MgPb2ZnTe4 [I-4] was studied in TASK, where its calculated VBM–CBM gap equals 1.81 eV.
PbFBr [Cmcm] (started as Cmcm) was studied in HSE06, where its calculated VBM–CBM gap equals 3.75 eV.
Within HISS, tetragonal CdAt2 [I-42d] is found to have a calculated VBM–CBM gap of 2.77 eV.
Within r2SCAN, rhombohedral In2Ga3P4Sb [R3m] ([11-20] axis strained uniaxially by -4.5%) is found to have a calculated VBM–CBM gap of 0.00 eV.
C2H6I5SeTa [Cmc21] was studied in ωB97X, where its calculated VBM–CBM gap equals 6.39 eV.
Within HSE06, monoclinic Rb2SrSn2Te4 [C2/m] is found to have a calculated VBM–CBM gap of 1.04 eV.
Within HSE06, cubic CaTiPb2O6 [F-43m] is found to have a calculated VBM–CBM gap of 3.54 eV.
triclinic C10H6Cl2N2O4 [P-1] (-2% biaxial strain parallel to (001)) was studied in r²SCAN+D3(BJ), where its calculated VBM–CBM gap equals 1.48 eV.
Within HSE06, tetragonal NiCu6Al [P4/mmm] is found to have a calculated VBM–CBM gap of 0.00 eV.
Na3ScF6 [Fm-3m] was studied in DD-PBE0, where its calculated VBM–CBM gap equals 11.42 eV.
Within PBEsol, IrBiSe [P213] is found to have a calculated VBM–CBM gap of 0.55 eV.
Within r2SCAN, trigonal NiAgB2F8 [P-3m1] (lattice parameters set to PdAgB2F8 values) is found to have a calculated VBM–CBM gap of 0.00 eV.
Mn3In2Si [Cmmm] was studied in HSEsol, where its calculated VBM–CBM gap equals 0.00 eV.
Ce2CuAgO2S2 [P21/m] was studied in r2SCAN, where its calculated VBM–CBM gap equals 0.00 eV.
Within DD-PBE0, triclinic C18H10F6 [P-1] (under an applied pressure of 4 GPa) is found to have a calculated VBM–CBM gap of 2.08 eV.
delafossite CuGaO2 [R-3m] (+1.12% shear strain between [1-100] and [0001]) was studied in HSE06 (remark: doubtful: the k-points may have missed a band edge, or a crossing of bands), where its calculated VBM–CBM gap equals 2.42 eV. When unstrained CuGaO2 (R-3m) is measured, the band gap is 2.55 eV (powder, optical absorption).
Within HSE06, UBi2O6 [P-3m1] (+1.5% biaxial strain in the (0001) plane) is found to have a calculated VBM–CBM gap of 2.71 eV.
Co3Pt2Ni3 [R-3m] was studied in AM05, where its calculated VBM–CBM gap equals 0.00 eV.
trigonal BaScRhO6 [P-31c] (-3% biaxial strain parallel to (0001)) was studied in BEEF-vdW, where its calculated VBM–CBM gap equals 0.00 eV.
orthorhombic Ba5Sr3Ca2Zn2 [Imm2] was studied in rev-vdW-DF2, where its calculated VBM–CBM gap equals 0.00 eV.
Within sX-LDA, orthorhombic MgAg2GeSe4 [Ama2] is found to have a calculated VBM–CBM gap of 0.95 eV.
monoclinic Na2PdO3 [C2/m] was studied in HSE06, where its calculated VBM–CBM gap equals 2.63 eV.
orthorhombic Li2Ba2AsBi [Pmma] was studied in DD-r²SCANH, where its calculated VBM–CBM gap equals 1.29 eV.
Within WC, tetragonal Sr3TiFe2O9 [P4/mmm] ([110] axis strained uniaxially by +1.6%) is found to have a calculated VBM–CBM gap of 0.00 eV.
Within r2SCAN, CrZn [P4/nmm] (spins parallel) is found to have a calculated VBM–CBM gap of 0.00 eV.
Within HSE06+D3, orthorhombic CClF3 (chlorotrifluoromethane) [Cmc21] (under an applied pressure of 1.5 GPa) is found to have a calculated VBM–CBM gap of 8.78 eV.
rhombohedral PtCoNi2Si8 [R-3m] (under an applied pressure of 6 GPa) was studied in PBEsol, where its calculated VBM–CBM gap equals 0.00 eV.
Within r2SCAN, La6Sn3O2 [I4/mmm] (+0.8% biaxial strain in the (001) plane) is found to have a calculated VBM–CBM gap of 0.00 eV.
tetragonal MgCdSe2 [P4/mmm] was studied in HSE12s, where its calculated VBM–CBM gap equals 0.52 eV.
Within WC, tetragonal Mn2AlGa [P4/mmm] is found to have a calculated VBM–CBM gap of 0.00 eV.
Within PBEsol, Ca2NiN2 [C2/m] (-1% uniaxial strain along [010]) is found to have a calculated VBM–CBM gap of 0.00 eV.
CaUO4 [R-3m] was studied in PBEsol, where its calculated VBM–CBM gap equals 2.26 eV.